Computed values

* diiron arsenide (Fe2As) (P4/nmm, tetragonal), copper at the iron position (12-fold site), site fraction 1/16: GGA-PBEsol unit-cell edge length a 3.549 Å, lattice constant c 5.822 Å, ⟨dNN⟩ (dopant site, 12-fold coordination) 2.515 Å, ΔV_atom/V_atom -0.474 %
* Li4PH (C2/c), C substituting for P, 1 in 4: GGA-PBEsol unit-cell edge length a 7.666 Å, length of lattice vector b 11.57 Å, lattice constant c 5.538 Å, ⟨dNN⟩ (dopant site, 8-fold coordination) 2.221 Å, ΔV_atom/V_atom -8.467 %
* CuNaO (I4/mmm, tetragonal): GGA-PBEsol unit-cell edge length a 8.764 Å, lattice constant c 4.682 Å [expt.: a = 8.861, c = 4.666 Å (diffraction)]
* Mg3N3V (Cmcm, orthorhombic), oxygen at the nitrogen position (5-fold site), site fraction 1/12: GGA-PBEsol unit-cell edge length a 7.705 Å, length of lattice vector b 9.649 Å, lattice constant c 4.440 Å, average distance from the dopant atom to the nearest neighboring atom 1.909 Å, ΔV_atom/V_atom -0.072 %
* S3SeTaW (P3m1, trigonal), indium at the tantalum position, site fraction 1/4: PBE+D3(BJ) unit-cell edge length a 3.294 Å, lattice constant c 12.19 Å, ⟨dNN⟩ (dopant site, 6-fold coordination) 2.581 Å, ΔV_atom/V_atom 2.305 %
* ZrOSe (P213): GGA-PBEsol unit-cell edge length a 5.795 Å, D_calc 6.354 g/cm^3, average nearest-neighbor distance 2.287 Å, minimum interatomic distance 2.098 Å
* N4PbSi2 (I-42d, tetragonal), antimony at the lead position, site fraction 1/4: GGA-PBE unit-cell edge length a 6.919 Å, lattice constant c 7.027 Å, ⟨dNN⟩ (dopant site, 4-fold coordination) 2.011 Å, ΔV_atom/V_atom -0.269 %
* As3Br3Sb4 (P-1, triclinic), selenium at the bromine position (next to 6 Sb), site fraction 1/9: PBE+D3(BJ) unit-cell edge length a 4.026 Å, length of lattice vector b 7.251 Å, lattice constant c 9.607 Å, ⟨dNN⟩ (dopant site, 6-fold coordination) 3.064 Å, ΔV_atom/V_atom -1.568 %
* GeSi3 (P3m1, trigonal), arsenic at the germanium position, -1.5% (0001) epitaxial strain, dopant fraction 1/9: GGA-PBE unit-cell edge length a 3.844 Å, lattice constant c 6.486 Å, ⟨dNN⟩ (dopant site, 4-fold coordination) 2.434 Å, ΔV_atom/V_atom 0.116 %
* BN2Na3 (P21/c, monoclinic), germanium at the boron position, site fraction 1/4: GGA-PBE unit-cell edge length a 5.888 Å, length of lattice vector b 8.256 Å, lattice constant c 8.123 Å, ⟨dNN⟩ (dopant site, 2-fold coordination) 1.772 Å, ΔV_atom/V_atom 7.264 %
* CsBC7 (Amm2), P substituting for C (site 2 of 5), 14.3% P: GGA-PBEsol (remark: doubtful) unit-cell edge length a 5.999 Å
* cesium aluminate (CsAlO2) (Fd-3m, cubic), zinc at the aluminum position, site fraction 1/8: GGA-PBEsol unit-cell edge length a 8.189 Å, ⟨dNN⟩ (dopant site, 4-fold coordination) 1.894 Å, ΔV_atom/V_atom 2.559 %
* germanium phosphide (GeP) (C2/m, monoclinic), aluminum at the germanium position (site 3 of 3), site fraction 1/18: PBE+D3(BJ) unit-cell edge length a 14.45 Å, length of lattice vector b 3.669 Å, lattice constant c 9.045 Å, ⟨dNN⟩ (dopant site, 4-fold coordination) 2.400 Å, ΔV_atom/V_atom 0.141 %
* Nb2CS2 (R-3m), Ta substituting for Nb, 7.14% Ta: PBE+D3(BJ) unit-cell edge length a 3.251 Å, lattice constant c 25.01 Å, ⟨dNN⟩ (dopant site, 6-fold coordination) 2.343 Å, ΔV_atom/V_atom 0.124 %
* Sc2InGaO6 (R3), Zn substituting for Ga, 1 in 4: GGA-PBEsol unit-cell edge length a 5.272 Å, lattice constant c 14.21 Å, ⟨dNN⟩ (dopant site, 6-fold coordination) 2.089 Å, ΔV_atom/V_atom 0.587 %
* Al2Ga3PSb4 (Imm2, orthorhombic): GGA-PBEsol unit-cell edge length a 4.246 Å, length of lattice vector b 4.251 Å, lattice constant c 29.86 Å, D_calc 4.812 g/cm^3, average nearest-neighbor distance 2.577 Å, minimum interatomic distance 2.450 Å
* AsGa2N (P-4m2, tetragonal), carbon at the nitrogen position, site fraction 1/8: GGA-PBEsol unit-cell edge length a 3.555 Å, lattice constant c 5.197 Å, ⟨dNN⟩ (dopant site, 4-fold coordination) 2.025 Å, ΔV_atom/V_atom 0.106 %
* Bi2InSbTe6 (Pm, monoclinic): PBE+D3(BJ) unit-cell edge length a 7.439 Å, length of lattice vector b 4.338 Å, lattice constant c 10.25 Å, D_calc 7.320 g/cm^3, average nearest-neighbor distance 3.027 Å, β (conventional cell) 103.1 °
* Sc3InN4 (I4/mmm), Ge substituting for In, 1 in 4: GGA-PBEsol unit-cell edge length a 4.489 Å, lattice constant c 9.029 Å, ⟨dNN⟩ (dopant site, 6-fold coordination) 2.189 Å, ΔV_atom/V_atom -1.292 %
* ZnAl2O4 (I41/amd), Ga substituting for Zn, 1 in 4: GGA-PBEsol unit-cell edge length a 5.759 Å, lattice constant c 8.137 Å, ⟨dNN⟩ (dopant site, 4-fold coordination) 1.970 Å, ΔV_atom/V_atom 1.647 %
* magnesium antimonide (Mg3Sb2) (P-3m1, trigonal), at a (0001) biaxial strain of -1.5%: GGA-PBEsol unit-cell edge length a 4.484 Å, lattice constant c 7.228 Å [expt.: unstrained Mg3Sb2 (La2O3 type, P-3m1): a = 4.58, c = 7.24 Å]
* As2GaIn (P3m1, trigonal), germanium at the arsenic position (next to 1 Ga and 3 In), site fraction 1/18: GGA-PBEsol unit-cell edge length a 4.134 Å, lattice constant c 6.887 Å, ⟨dNN⟩ (dopant site, 4-fold coordination) 2.538 Å, ΔV_atom/V_atom -0.051 %
* InGaS3 (R3c), Pb substituting for In, 1 in 6: GGA-PBE unit-cell edge length a 6.483 Å, lattice constant c 17.39 Å, ⟨dNN⟩ (dopant site, 6-fold coordination) 2.800 Å, ΔV_atom/V_atom 1.767 %
* BiNb6Sb (Pm-3, cubic), indium at the antimony position, site fraction 1/4: r²SCAN unit-cell edge length a 5.321 Å, ⟨dNN⟩ (dopant site, 12-fold coordination) 2.976 Å, ΔV_atom/V_atom 0.314 %
* CaCuO2 (P4/mmm, tetragonal): GGA-PBEsol unit-cell edge length a 3.824 Å, lattice constant c 3.153 Å [expt.: a = 3.85, c = 3.16 Å (tetragonal)]
* Cd4HgTe5 (Imm2): r²SCAN unit-cell edge length a 4.644 Å, length of lattice vector b 23.20 Å, lattice constant c 6.557 Å, D_calc 6.057 g/cm^3, average nearest-neighbor distance 2.840 Å, average bond length from Te to its 4 closest atoms 2.841 Å
* Hf2GeSiO8 (I-4m2), N substituting for O (next to 1 Si), 12.5% N: GGA-PBEsol unit-cell edge length a 6.671 Å, lattice constant c 6.144 Å, average distance from the dopant atom to the nearest neighboring atom 1.729 Å, ΔV_atom/V_atom 1.791 %
* α-lithium aluminate (R-3m, rhombohedral): GGA-PBE unit-cell edge length a 2.825 Å, lattice constant c 14.34 Å [expt.: a = 2.799, c = 14.18 Å (α)]
* Ti2IrPtSi4 (Pm), under +1.5% of biaxial strain in the (100) plane (on the ordered crystal's own axes): LDA unit-cell edge length a 4.983 Å, length of lattice vector b 3.988 Å, lattice constant c 5.664 Å
* CuLiNa2Se2 (P-6m2, hexagonal), chlorine at the selenium position (next to 3 Li), 5.56% Cl-doped: GGA-PBEsol unit-cell edge length a 4.162 Å, lattice constant c 7.986 Å, ⟨dNN⟩ (dopant site, 3-fold coordination) 2.359 Å, ΔV_atom/V_atom 1.649 %
* BiSb3Se2Te4 (P1, triclinic), bromine at the selenium position (site 2 of 2), site fraction 1/6: PBE+D3(BJ) unit-cell edge length a 4.223 Å, length of lattice vector b 7.447 Å, lattice constant c 10.10 Å, ⟨dNN⟩ (dopant site, 3-fold coordination) 3.073 Å, ΔV_atom/V_atom 1.454 %
* Li2NbO6Ta (R3, rhombohedral): GGA-PBE unit-cell edge length a 5.250 Å, lattice constant c 14.47 Å